| crystal | space group | case | functional | result | observed |
|---|---|---|---|---|---|
| PdCo$_2$ | P$\bar{3}$m1, no. 164 | +1.5% uniaxial strain along [0001] | LDA | net magnetic moment 1.25 μB per atom | - |
| MoNbSe$_3$Te | P3m1, no. 156 | +1.6% biaxial strain in the (0001) plane, other dimensions held | LDA | density of states within about 0.2 eV of the Fermi level 0.594 states/eV per atom; energy relative to the unstrained cell 6.200 meV/atom; mean in-plane stress, positive in tension 2.933 GPa | - |
| HfO$_2$ (hafnia) | Pnma, no. 62 | - | PBE | volume 20.9 Å³ per atom | HfO2 (P21/c): volume 11.53 Å³/atom (diffraction) |
| Ge3Si3N8 | Pm | -2% uniaxial strain along [001] | PBE | hole mass (harmonic mean over directions) 1.189 m_e | - |
| Fe$_2$SbBr | R$\bar{3}$m, no. 166 | - | PBEsol | density 6.408 g/cm³; mean distance to the nearest neighbour 2.651 Å; lattice constant a 4.107 Å; lattice constant c 16.68 Å; mean distance from the Sb site to its 6 nearest neighbours 2.508 Å | - |
| Sn$_2$Zn$_4$SiGeN$_8$ | P1, no. 1 | - | PBE0@PBE | calculated band gap 3.04 eV | - |
| WMoZn$_6$N$_8$ | Pm, no. 6 | - | PBEsol | mean electron effective mass 1.45 electron masses | - |
| ordered GaP$_{0.25}$As$_{0.75}$ | Amm2, no. 38 | +1.2% uniaxial strain along [100] | PBE | calculated band gap 0.37 eV | GaP0.25As0.75 (alloy, F-43m): band gap 1.72 eV (film, photoluminescence) |